First-principles data

compound, space group, theory, result, measured
YSn4, Imma, r2SCAN meta-GGA, principal component of the electric field gradient at the yttrium site 3.59 ×10²¹ V/m²; (Vxx − Vyy)/Vzz at the Y site 0.85, -
Ba2Cu3Si5, Ibam, r2SCAN meta-GGA, principal component of the electric field gradient at the barium site 3.51 ×10²¹ V/m²; (Vxx − Vyy)/Vzz at the Ba site 0.67; magnitude of the Ba quadrupole coupling constant 20.0 MHz; max. NQR freq. (Ba) 10.7 MHz, -
Fr3Pb2F7, I4/mmm, r2SCAN meta-GGA, principal component of the electric field gradient at the lead site -4.14 ×10²¹ V/m²; (Vxx − Vyy)/Vzz at the Pb site 0.00, -
BaAg2SiSe2S2, C2, r²SCAN+rVV10, principal component of the electric field gradient at the silicon site 0.98 ×10²¹ V/m²; (Vxx − Vyy)/Vzz at the Si site 0.40; principal component of the electric field gradient at the selenium site 22.0 ×10²¹ V/m²; (Vxx − Vyy)/Vzz at the Se site 0.85; principal component of the electric field gradient at the sulfur site 9.49 ×10²¹ V/m²; (Vxx − Vyy)/Vzz at the S site 0.81, -
KMoP2O7, P21/c, r²SCAN+U, principal component of the electric field gradient at the potassium site -1.41 ×10²¹ V/m²; (Vxx − Vyy)/Vzz at the K site 0.47; magnitude of the K quadrupole coupling constant 2.05 MHz; max. NQR freq. (K) 1.06 MHz; principal component of the electric field gradient at the molybdenum site -1.45 ×10²¹ V/m²; (Vxx − Vyy)/Vzz at the Mo site 1, -
PrNi2Ge2, I4/mmm, r2SCAN meta-GGA, principal component of the electric field gradient at the nickel site 0.52 ×10²¹ V/m²; (Vxx − Vyy)/Vzz at the Ni site 0.00; magnitude of the Ni quadrupole coupling constant 2.03 MHz; max. NQR freq. (Ni) 1.01 MHz; principal component of the electric field gradient at the germanium site 9.28 ×10²¹ V/m²; (Vxx − Vyy)/Vzz at the Ge site 0.00, -
Hf2FePdSb2, I-42d, r2SCAN meta-GGA, principal component of the electric field gradient at the hafnium site -6.71 ×10²¹ V/m²; (Vxx − Vyy)/Vzz at the Hf site 0.84; magnitude of the Hf quadrupole coupling constant 547 MHz; max. NQR freq. (Hf) 108 MHz; principal component of the electric field gradient at the iron site 0.40 ×10²¹ V/m²; (Vxx − Vyy)/Vzz at the Fe site 0.00, -
BaGa2AlGe, Imm2, r2SCAN meta-GGA, principal component of the electric field gradient at the barium site 3.35 ×10²¹ V/m²; (Vxx − Vyy)/Vzz at the Ba site 0.42; magnitude of the Ba quadrupole coupling constant 19.1 MHz; max. NQR freq. (Ba) 9.84 MHz; principal component of the electric field gradient at the aluminum site -1.21 ×10²¹ V/m²; (Vxx − Vyy)/Vzz at the Al site 0.42, -
La6PaO12, R-3, r2SCAN meta-GGA, principal component of the electric field gradient at the lanthanum site -9.85 ×10²¹ V/m²; (Vxx − Vyy)/Vzz at the La site 0.91; magnitude of the La quadrupole coupling constant 49.1 MHz; max. NQR freq. (La) 9.57 MHz, -
HfTiN, C2/m, r2SCAN meta-GGA, principal component of the electric field gradient at the hafnium site -3.31 ×10²¹ V/m²; (Vxx − Vyy)/Vzz at the Hf site 0.50; magnitude of the Hf quadrupole coupling constant 270 MHz; max. NQR freq. (Hf) 56.4 MHz; principal component of the electric field gradient at the titanium site -0.59 ×10²¹ V/m²; (Vxx − Vyy)/Vzz at the Ti site 0.31, -
Ag2VO(P2O7), P21/c, r²SCAN+U, principal component of the electric field gradient at the vanadium site 1.27 ×10²¹ V/m²; (Vxx − Vyy)/Vzz at the V site 0.16; magnitude of the V quadrupole coupling constant 1.60 MHz; max. NQR freq. (V) 0.342 MHz, -
CuPd3F9, Cc, r²SCAN+U, principal component of the electric field gradient at the copper site -19.7 ×10²¹ V/m²; (Vxx − Vyy)/Vzz at the Cu site 0.27; magnitude of the Cu quadrupole coupling constant 105 MHz; max. NQR freq. (Cu) 53.2 MHz, -
WMnAs2, Pmn21, r2SCAN meta-GGA, principal component of the electric field gradient at the tungsten site 12.8 ×10²¹ V/m²; (Vxx − Vyy)/Vzz at the W site 0.56; principal component of the electric field gradient at the manganese site 1.41 ×10²¹ V/m²; (Vxx − Vyy)/Vzz at the Mn site 0.16; magnitude of the Mn quadrupole coupling constant 11.3 MHz; max. NQR freq. (Mn) 3.36 MHz, -
AgInTeSe, I212121, r²SCAN+rVV10, principal component of the electric field gradient at the tellurium site -24.7 ×10²¹ V/m²; (Vxx − Vyy)/Vzz at the Te site 0.82; principal component of the electric field gradient at the selenium site -17.3 ×10²¹ V/m²; (Vxx − Vyy)/Vzz at the Se site 0.56, -
LaNiNpO6, P-31c, r²SCAN+U, principal component of the electric field gradient at the lanthanum site -9.84 ×10²¹ V/m²; (Vxx − Vyy)/Vzz at the La site 0.00; magnitude of the La quadrupole coupling constant 49.0 MHz; max. NQR freq. (La) 10.5 MHz; principal component of the electric field gradient at the nickel site -0.57 ×10²¹ V/m²; (Vxx − Vyy)/Vzz at the Ni site 0.00, -
Mg3Ag3Zn2Ga, P-62m, r2SCAN meta-GGA, principal component of the electric field gradient at the zinc site 2.44 ×10²¹ V/m²; (Vxx − Vyy)/Vzz at the Zn site 0.00; magnitude of the Zn quadrupole coupling constant 7.20 MHz; max. NQR freq. (Zn) 2.16 MHz; principal component of the electric field gradient at the gallium site 2.99 ×10²¹ V/m²; (Vxx − Vyy)/Vzz at the Ga site 0.00, -
ScHfCoSi2, C2/m, r2SCAN meta-GGA, principal component of the electric field gradient at the scandium site -0.86 ×10²¹ V/m²; (Vxx − Vyy)/Vzz at the Sc site 0.85; magnitude of the Sc quadrupole coupling constant 4.59 MHz; max. NQR freq. (Sc) 0.907 MHz; principal component of the electric field gradient at the hafnium site 12.9 ×10²¹ V/m²; (Vxx − Vyy)/Vzz at the Hf site 0.69, -
silicon diselenide, Cmc21, r²SCAN+rVV10, principal component of the electric field gradient at the silicon site -0.62 ×10²¹ V/m²; (Vxx − Vyy)/Vzz at the Si site 0.21, -
Cs2Mg(SeO3)2, R-3m, r2SCAN meta-GGA, principal component of the electric field gradient at the cesium site -3.81 ×10²¹ V/m²; (Vxx − Vyy)/Vzz at the Cs site 0.00; magnitude of the Cs quadrupole coupling constant 0.316 MHz; max. NQR freq. (Cs) 0.068 MHz; principal component of the electric field gradient at the magnesium site -0.038 ×10²¹ V/m²; (Vxx − Vyy)/Vzz at the Mg site 0.00, -
SrPd4SbAs2, P4/mmm, r2SCAN meta-GGA, principal component of the electric field gradient at the strontium site -1.66 ×10²¹ V/m²; (Vxx − Vyy)/Vzz at the Sr site 0.00; magnitude of the Sr quadrupole coupling constant 12.2 MHz; max. NQR freq. (Sr) 2.04 MHz; principal component of the electric field gradient at the antimony site 7.23 ×10²¹ V/m²; (Vxx − Vyy)/Vzz at the Sb site 0.00, -
Bi(SO4)(OH), P21/c, r2SCAN meta-GGA, principal component of the electric field gradient at the bismuth site -39.7 ×10²¹ V/m²; (Vxx − Vyy)/Vzz at the Bi site 0.29; magnitude of the Bi quadrupole coupling constant 405 MHz; max. NQR freq. (Bi) 67.1 MHz; principal component of the electric field gradient at the hydrogen site 3.81 ×10²¹ V/m²; (Vxx − Vyy)/Vzz at the H site 0.04, -
Cd2Fe2O7, Fd-3m, r²SCAN+U, principal component of the electric field gradient at the cadmium site -18.7 ×10²¹ V/m²; (Vxx − Vyy)/Vzz at the Cd site 0.00; principal component of the electric field gradient at the iron site 1.17 ×10²¹ V/m²; (Vxx − Vyy)/Vzz at the Fe site 0.00, -
C10H26Cl2MgN6O8, P-1, r²SCAN+rVV10, principal component of the electric field gradient at the magnesium site 0.28 ×10²¹ V/m²; (Vxx − Vyy)/Vzz at the Mg site 0.59; magnitude of the Mg quadrupole coupling constant 1.34 MHz; max. NQR freq. (Mg) 0.380 MHz; principal component of the electric field gradient at the chlorine site 2.07 ×10²¹ V/m²; (Vxx − Vyy)/Vzz at the Cl site 0.87, -
α-gadolinium, -, r2SCAN meta-GGA, principal component of the electric field gradient at the gadolinium site 1.52 ×10²¹ V/m²; (Vxx − Vyy)/Vzz at the Gd site 0.00; magnitude of the Gd quadrupole coupling constant 46.8 MHz; max. NQR freq. (Gd) 23.4 MHz, "quadrupole coupling = 108 MHz (for Gd, for ¹⁵⁵Gd, at 4.2 K, by Mössbauer spectroscopy, on a polycrystal)"